DFT results

Q: What does PBEsol give for a sheet of SnGeSb4Te8?
A: The m_h* (harmonic average over directions) is 0.350 mₑ.

Task: estimate the rev-vdW-DF2 result for α-AuO2F6 (pressure: 3 GPa).
Answer: theoretical electronic band gap 0.0 eV

Q: What does PET-MAD-S 1.6 (machine-learned potential) give for rhombohedral MgHgZn3S5 (R3m, rhombohedral) (remark: without LO-TO splitting)?
A: The maximum zone-center phonon frequency (no LO-TO splitting) is 394 cm⁻¹.

Q: What does PBE give for rhombohedral BaAl2SnO6 (R32, rhombohedral) (pressure: 4.5 GPa)?
A: The electron effective mass m* is 0.19 mₑ.

Q: What does HSE06@PBE give for rhombohedral perovskite CsGeI3 (-0.5% (11-20) biaxial strain)?
A: The theoretical electronic band gap is 1.0 eV.
In experiments on unstrained CsGeI3 (R3m), the band gap is 1.6 eV.

Task: estimate the r2SCAN result for trigonal LaAlO3 (P3m1, trigonal).
Answer: cell volume per atom 13 A^3/atom
In experiments on LaAlO3 (Pm-3m), the volume is 11.08 Å³/atom (diffraction).

Task: estimate the CHGNet 0.3.0+D3(BJ) (machine-learned potential) result for tetragonal rutile SnO2 (+1.5% uniaxial deformation along [001]).
Answer: cell volume per atom 12 A^3/atom
When unstrained SnO2 (P42/mnm) is measured, the volume is 11.97 Å³/atom (diffraction).

Task: estimate the HSE06@PBE result for Tl3Br2I (P-6m2) (-0.5% uniaxial strain along [0001]).
Answer: theoretical electronic band gap 2.2 eV

Q: What does r2SCAN give for orthorhombic PtTiMo2Te8 (Pmm2, orthorhombic)?
A: The DOS within ~0.4 eV of E_F is 0.604 states/eV per atom.

Q: What does PBEsol give for Ti2Ag (I4/mmm) (+2% biaxial strain in the (001) plane)?
A: The theoretical electronic band gap is 0.0 eV.

Task: estimate the PBEsol result for orthorhombic HfV3Si8 (Amm2, orthorhombic).
Answer: DOS within ~0.4 eV of E_F 0.545 states/eV per atom

Q: What does AM05 give for Ca3Pb (Pm-3m)?
A: The mean Fermi speed is 2.453 10⁵ m/s.

Task: estimate the PBEsol result for monoclinic PdNi2 (C2/c, monoclinic) (-1.6% (010) biaxial strain).
Answer: magnetic moment 0.6 Bohr magnetons per atom

Task: estimate the PBEsol result for a sheet of Sn2S3Se (+3% biaxial strain in its plane).
Answer: theoretical smallest direct gap 1.250 eV

Task: estimate the EAM (force field) result for orthorhombic MgAgCu (Imma, orthorhombic).
Answer: cell volume per atom 17 A^3/atom

Q: What does r2SCAN give for trigonal CdHgZnTe3 (P3m1, trigonal)?
A: The elastic stiffness constant C13 is 27.91 GPa, the elastic stiffness constant C33 is 75.72 GPa, the elastic stiffness constant C44 is 14.27 GPa, the ν_VRH is 0.331, the polycrystalline longitudinal sound velocity is 3.175 km s⁻¹ and the transverse acoustic velocity v_T in polycrystalline form is 1.596 km s⁻¹.

Q: What does rev-vdW-DF2 give for monoclinic W4Se5Te3 (Pm, monoclinic)?
A: The unit-cell parameter a is 5.859 angstrom, the cell length b is 3.391 angstrom, the c lattice constant is 13.63 angstrom, the ρ is 9.281 g/cm3, the mean nearest-neighbour distance is 2.593 angstrom and the β angle of the conventional unit cell is 90.85 °.

Task: estimate the PBE result for 8H-SiC (P63mc, hexagonal) (ε_biax = +1.6% in the (0001) plane, all other strains zero).
Answer: m_h* (harmonic average over directions) 0.495 mₑ and ⟨σ_∥⟩ (tension positive) 8.749 GPa
Experiment gives unstrained SiC (6H, P63mc) a hole mass of 1 m_e (single overall value).

Q: What does PBE give for awaruite (Ni3Fe)?
A: The unit-cell parameter a is 3.541 angstrom, the ρ is 8.672 g/cm3 and the mean nearest-neighbour distance is 2.504 angstrom.
Experiment gives it a = 3.55 Å (cP4).

Q: What does r2SCAN give for tetragonal Cd5S3Se2 (I-4m2, tetragonal)?
A: The E_f is -0.8 eV atom⁻¹.

Q: What does PBEsol give for cubic PbSrHf2O6 (Fm-3m, cubic)?
A: The ν_VRH is 0.264, the polycrystalline longitudinal sound velocity is 5.958 km s⁻¹, the transverse acoustic velocity v_T in polycrystalline form is 3.374 km s⁻¹ and the Debye characteristic temperature from elastic data is 465.0 K.

Q: What does SevenNet-0 (machine-learned potential) give for ZrTaN2 (P-6m2)?
A: The lowest zone-center optical phonon frequency (negative if imaginary) is 121.4 cm⁻¹.

Q: What does MACE-MPA-0 (machine-learned potential) give for orthorhombic Ca6SiGeO2 (Imm2, orthorhombic)?
A: The E_f is -1.6 eV atom⁻¹.

Q: What does PBEsol give for dhcp Co (P63/mmc)?
A: The ρ is 9.419 g/cm3, the mean nearest-neighbour distance is 2.444 angstrom, the unit-cell parameter a is 2.455 angstrom, the c lattice constant is 7.963 angstrom and the mean Co-site bond distance (CN = 12) is 2.449 angstrom.
As measured, Co (hcp, P63/mmc) has a density of 8.862 g/cm³.